{"formula": "TiPdGe", "sg": "No. 189", "case": "(0001)-plane biaxial strain: +3.6%", "xc": "DFT-r2SCAN", "lattice parameter a [angstrom]": 6.830, "unit cell dimension c [angstrom]": 3.531, "density [g/cc]": 7.923, "average distance from each atom to its closest neighbor [angstrom]": 2.596, "shortest center-to-vertex distance in the Ge coordination polyhedron [angstrom]": 2.529, "first-shell Ge bond distance (max.) [angstrom]": 2.765, "lab value": "unstrained TiPdGe (P-62m): a = 6.603, c = 3.7 Å (X-ray diffraction)"}
{"formula": "SnSi3", "sg": "R3m", "xc": "DFT-r2SCAN", "lattice parameter a [angstrom]": 4.044, "unit cell dimension c [angstrom]": 19.91, "density [g/cc]": 3.587, "average distance from each atom to its closest neighbor [angstrom]": 2.415, "shortest center-to-vertex distance in the Si coordination polyhedron [angstrom]": 2.344, "first-shell Si bond distance (max.) [angstrom]": 2.602}
{"formula": "Fe2Ni3", "sg": "No. 139", "xc": "DFT-r2SCAN", "lattice parameter a [angstrom]": 2.498, "unit cell dimension c [angstrom]": 17.64, "density [g/cc]": 8.678, "average distance from each atom to its closest neighbor [angstrom]": 2.485}
{"formula": "Rb2CaZnF6", "sg": "No. 225", "xc": "DFT-r2SCAN", "lattice parameter a [angstrom]": 8.539, "density [g/cc]": 4.164, "average distance from each atom to its closest neighbor [angstrom]": 2.255}
{"formula": "MoSeTe", "sg": "No. 160", "case": "(0001)-plane biaxial strain: +1.5%", "xc": "rev-vdW-DF2", "lattice parameter a [angstrom]": 3.477, "unit cell dimension c [angstrom]": 20.04, "density [g/cc]": 7.184, "average distance from each atom to its closest neighbor [angstrom]": 2.618, "shortest center-to-vertex distance in the Mo coordination polyhedron [angstrom]": 2.561, "first-shell Mo bond distance (max.) [angstrom]": 2.733}
{"formula": "ordered PbSe0.2Te0.8", "sg": "No. 12", "xc": "DFT-HSE06", "lattice parameter a [angstrom]": 15.12, "lattice parameter b [angstrom]": 4.559, "unit cell dimension c [angstrom]": 11.16, "density [g/cc]": 8.059, "average distance from each atom to its closest neighbor [angstrom]": 3.181, "∠(a, c) of the conventional cell [deg]": 119.5}
{"formula": "MgHg3SSe2Te", "sg": "No. 8", "xc": "DFT-r2SCAN", "lattice parameter a [angstrom]": 8.722, "lattice parameter b [angstrom]": 8.707, "unit cell dimension c [angstrom]": 7.515, "density [g/cc]": 6.713, "average distance from each atom to its closest neighbor [angstrom]": 2.576, "∠(a, c) of the conventional cell [deg]": 125.1}
{"formula": "Ag2Zn2In2TeSe5", "sg": "No. 1", "xc": "DFT-r2SCAN", "lattice parameter a [angstrom]": 7.329, "lattice parameter b [angstrom]": 7.356, "unit cell dimension c [angstrom]": 7.405, "density [g/cc]": 5.600, "average distance from each atom to its closest neighbor [angstrom]": 2.516}
{"formula": "Sr4ZnCdBi4", "sg": "No. 8", "case": "(001)-plane biaxial strain: +3.6%", "xc": "DFT-r2SCAN", "lattice parameter a [angstrom]": 18.70, "lattice parameter b [angstrom]": 5.004, "unit cell dimension c [angstrom]": 7.649, "density [g/cc]": 6.330, "average distance from each atom to its closest neighbor [angstrom]": 3.139, "shortest center-to-vertex distance in the Cd coordination polyhedron [angstrom]": 3.002}
{"formula": "Ir4Ni", "sg": "R-3m", "case": "-1% biaxial strain in the (0001) plane", "xc": "DFT-r2SCAN", "lattice parameter a [angstrom]": 2.672, "unit cell dimension c [angstrom]": 32.47, "density [g/cc]": 20.54, "average distance from each atom to its closest neighbor [angstrom]": 2.610, "shortest center-to-vertex distance in the Ir coordination polyhedron [angstrom]": 2.569, "first-shell Ir bond distance (max.) [angstrom]": 2.722}
{"formula": "chalcopyrite silver aluminium diselenide", "case": "under uniaxial strain of +2% in the [001] direction", "xc": "DFT-r2SCAN", "lattice parameter a [angstrom]": 5.955, "unit cell dimension c [angstrom]": 11.15, "density [g/cc]": 4.918, "average distance from each atom to its closest neighbor [angstrom]": 2.466, "shortest center-to-vertex distance in the Ag coordination polyhedron [angstrom]": 2.662, "first-shell Ag bond distance (max.) [angstrom]": 2.662, "lab value": "unstrained AgAlSe2 (chalcopyrite, I-42d): a = 5.968, c = 10.77 Å (298 K), density = 5.07 g/cm³ (X-ray)"}
{"formula": "LaCuSnS3", "sg": "No. 11", "case": "(001)-plane biaxial strain: +1%", "xc": "DFT-PBEsol", "lattice parameter a [angstrom]": 4.075, "lattice parameter b [angstrom]": 10.88, "unit cell dimension c [angstrom]": 6.535, "density [g/cc]": 5.027, "average distance from each atom to its closest neighbor [angstrom]": 2.465, "shortest center-to-vertex distance in the Cu coordination polyhedron [angstrom]": 2.309}
{"formula": "Al4NPAs2", "sg": "Pm", "xc": "DFT-r2SCAN", "lattice parameter a [angstrom]": 6.108, "lattice parameter b [angstrom]": 3.730, "unit cell dimension c [angstrom]": 6.506, "density [g/cc]": 3.392, "average distance from each atom to its closest neighbor [angstrom]": 2.164, "∠(a, c) of the conventional cell [deg]": 90.33}
{"formula": "Ca2La2Ir", "sg": "No. 123", "xc": "DFT-r2SCAN", "lattice parameter a [angstrom]": 5.611, "unit cell dimension c [angstrom]": 5.884, "density [g/cc]": 4.932, "average distance from each atom to its closest neighbor [angstrom]": 3.065, "mean interatomic distance between iridium and its 6 nearest neighbouring atoms [angstrom]": 2.851}
{"formula": "TiTa2Mo", "sg": "P4/mmm", "xc": "DFT-PBEsol", "lattice parameter a [angstrom]": 3.200, "unit cell dimension c [angstrom]": 6.521, "density [g/cc]": 12.58, "average distance from each atom to its closest neighbor [angstrom]": 2.767}
{"formula": "Cu2NiSnO4", "sg": "No. 10", "xc": "DFT-r2SCAN", "lattice parameter a [angstrom]": 5.331, "lattice parameter b [angstrom]": 3.157, "unit cell dimension c [angstrom]": 6.043, "density [g/cc]": 6.317, "average distance from each atom to its closest neighbor [angstrom]": 1.892, "∠(a, c) of the conventional cell [deg]": 107.7}
{"formula": "MgY2Rh2", "sg": "No. 71", "case": "at 3 GPa", "xc": "DFT-r2SCAN", "lattice parameter a [angstrom]": 4.176, "lattice parameter b [angstrom]": 5.904, "unit cell dimension c [angstrom]": 8.198, "density [g/cc]": 6.703, "average distance from each atom to its closest neighbor [angstrom]": 2.741, "shortest center-to-vertex distance in the Rh coordination polyhedron [angstrom]": 2.626}
{"formula": "ZrAu2Al", "sg": "No. 225", "xc": "DFT-r2SCAN", "lattice parameter a [angstrom]": 6.609, "density [g/cc]": 11.79, "average distance from each atom to its closest neighbor [angstrom]": 2.862}
{"formula": "ZnInAsSe", "sg": "No. 160", "case": "(0001)-plane biaxial strain: +1%", "xc": "DFT-HSE06", "lattice parameter a [angstrom]": 4.243, "unit cell dimension c [angstrom]": 20.29, "density [g/cc]": 5.260, "average distance from each atom to its closest neighbor [angstrom]": 2.517, "shortest center-to-vertex distance in the As coordination polyhedron [angstrom]": 2.447, "first-shell As bond distance (max.) [angstrom]": 2.598}
{"formula": "RbPtO6I", "sg": "No. 149", "xc": "DFT-r2SCAN", "lattice parameter a [angstrom]": 5.189, "unit cell dimension c [angstrom]": 6.408, "density [g/cc]": 5.595, "average distance from each atom to its closest neighbor [angstrom]": 2.030}
{"formula": "Rh2Ni2Mg3In", "sg": "Fmmm", "xc": "DFT-r2SCAN", "lattice parameter a [angstrom]": 6.256, "lattice parameter b [angstrom]": 8.580, "unit cell dimension c [angstrom]": 8.709, "density [g/cc]": 7.260, "average distance from each atom to its closest neighbor [angstrom]": 2.655, "shortest center-to-vertex distance in the Rh coordination polyhedron [angstrom]": 2.655}
{"formula": "In4Ga3Sb3As4", "sg": "No. 160", "xc": "DFT-PBEsol", "lattice parameter a [angstrom]": 4.310, "unit cell dimension c [angstrom]": 74.19, "density [g/cc]": 5.566, "average distance from each atom to its closest neighbor [angstrom]": 2.592}
{"formula": "Na2CuAsS4", "sg": "No. 121", "xc": "DFT-r2SCAN", "lattice parameter a [angstrom]": 5.319, "unit cell dimension c [angstrom]": 12.84, "density [g/cc]": 2.858, "average distance from each atom to its closest neighbor [angstrom]": 2.344}
{"formula": "CdHgC4N4Se3S", "sg": "No. 1", "xc": "DFT-r2SCAN", "remark": "doubtful: two programs disagree under PBEsol", "lattice parameter a [angstrom]": 4.545}
{"formula": "Pt3SSe3Te2", "sg": "P3m1", "xc": "r2SCAN+D3(BJ)", "lattice parameter a [angstrom]": 3.796, "unit cell dimension c [angstrom]": 15.97, "density [g/cc]": 9.244, "average distance from each atom to its closest neighbor [angstrom]": 2.545}
{"formula": "V2CGe", "sg": "P63/mmc", "xc": "DFT-r2SCAN", "lattice parameter a [angstrom]": 3.001, "unit cell dimension c [angstrom]": 12.04, "density [g/cc]": 6.599, "average distance from each atom to its closest neighbor [angstrom]": 2.177, "shortest center-to-vertex distance in the V coordination polyhedron [angstrom]": 2.035, "first-shell V bond distance (max.) [angstrom]": 2.035, "lab value": "a = 3, c = 12.25 Å (MAX phase), density = 6.5 g/cm³"}
{"formula": "Zn4S2SeTe", "sg": "No. 6", "case": "under uniaxial strain of -0.8% in the [100] direction", "xc": "DFT-r2SCAN", "lattice parameter a [angstrom]": 6.485, "lattice parameter b [angstrom]": 3.995, "unit cell dimension c [angstrom]": 6.907, "density [g/cc]": 4.939, "average distance from each atom to its closest neighbor [angstrom]": 2.386, "shortest center-to-vertex distance in the Te coordination polyhedron [angstrom]": 2.574}
{"formula": "velikite (Cu2HgSnS4)", "case": "(001)-plane biaxial strain: +1.5%", "xc": "DFT-r2SCAN", "lattice parameter a [angstrom]": 5.671, "unit cell dimension c [angstrom]": 10.71, "density [g/cc]": 5.541, "average distance from each atom to its closest neighbor [angstrom]": 2.367, "shortest center-to-vertex distance in the S coordination polyhedron [angstrom]": 2.318, "first-shell S bond distance (max.) [angstrom]": 2.582, "lab value": "unstrained Cu2HgSnS4 (tetragonal, I-42m): density = 5.66 g/cm³ (from X-ray cell); unstrained Cu2HgSnS4 (velikite, stannite type, I-42m): a = 5.554, c = 10.911 Å"}
{"formula": "PbF2", "sg": "Fm-3m", "xc": "DFT-HSE06", "lattice parameter a [angstrom]": 5.952, "density [g/cc]": 7.722, "average distance from each atom to its closest neighbor [angstrom]": 2.577, "mean interatomic distance between lead and its 8 nearest neighbouring atoms [angstrom]": 2.577, "lab value": "a = 5.94 Å (diffraction), density = 7.79 g/cm³ (fluorite, 300 K, X-ray density)"}
{"formula": "Cr2InB2", "sg": "No. 65", "case": "under uniaxial strain of +1.5% in the [010] direction", "xc": "DFT-r2SCAN", "lattice parameter a [angstrom]": 2.916, "lattice parameter b [angstrom]": 12.63, "unit cell dimension c [angstrom]": 2.928, "density [g/cc]": 7.402, "average distance from each atom to its closest neighbor [angstrom]": 2.098, "shortest center-to-vertex distance in the In coordination polyhedron [angstrom]": 2.678}
{"formula": "Sr2IrGe", "sg": "Amm2", "xc": "DFT-r2SCAN", "lattice parameter a [angstrom]": 4.326, "lattice parameter b [angstrom]": 4.794, "unit cell dimension c [angstrom]": 10.85, "density [g/cc]": 6.497, "average distance from each atom to its closest neighbor [angstrom]": 2.798}
{"formula": "TaTiNb4Si4", "sg": "No. 83", "xc": "DFT-r2SCAN", "lattice parameter a [angstrom]": 6.686, "unit cell dimension c [angstrom]": 3.501, "density [g/cc]": 7.563, "average distance from each atom to its closest neighbor [angstrom]": 2.521, "shortest center-to-vertex distance in the Si coordination polyhedron [angstrom]": 2.408, "first-shell Si bond distance (max.) [angstrom]": 2.688}